DFT results

Task: estimate the HSE06 result for VIn₂AlO₆ in R3, no. 146.
Answer: maximum spin magnetic moment on a single atom 1.857 Bohr magnetons

Task: estimate the TPSS result for Sc₄AsSe₄ in C2/m, no. 12 (remark: doubtful: it includes the strain energy of another functional's geometry).
Answer: formation energy from the elements -1.76 eV/atom

Task: estimate the r2SCAN result for Nb2NiBi in P21/m (+0.5% biaxial strain in the (010) plane).
Answer: average DOS within approximately ±0.2 eV of the Fermi level 0.809 states/eV per atom, energy relative to the unstrained structure 0.372 meV atom⁻¹ and mean biaxial stress (tension positive) 0.527 GPa

Task: estimate the r2SCAN result for BaSrAl₂F₁₀ in Imm2, no. 44.
Answer: theoretical lowest direct bandgap 6.410 eV

Task: estimate the rVV10 result for NS₂ in P1̄, no. 2 (pressure: 4.5 GPa).
Answer: bulk modulus B 55 GPa

Q: What does PBEsol give for a two-dimensional structure of USbAsO₆ (in-plane ε_xx = ε_yy = +3%)?
A: The energy relative to the unstrained structure is 9.090 meV atom⁻¹ and the average in-plane stress σ_2D (+ tensile, − compressive) is 1.764 N/m.

In the lab, C22H10Cl4N2 (P-1) shows a volume of 12.57 Å³/atom (174 K, diffraction).
Task: estimate the r2SCAN+D3(BJ) result for C₂₂H₁₀Cl₄N₂ in P1̄, no. 2.
Answer: atomic volume 12.1 Å3/atom

Q: What does PBEsol+SOC give for Co3Cu3Sn2 in Pmmm?
A: The total magnetic moment per atom is 0.13 μB/atom.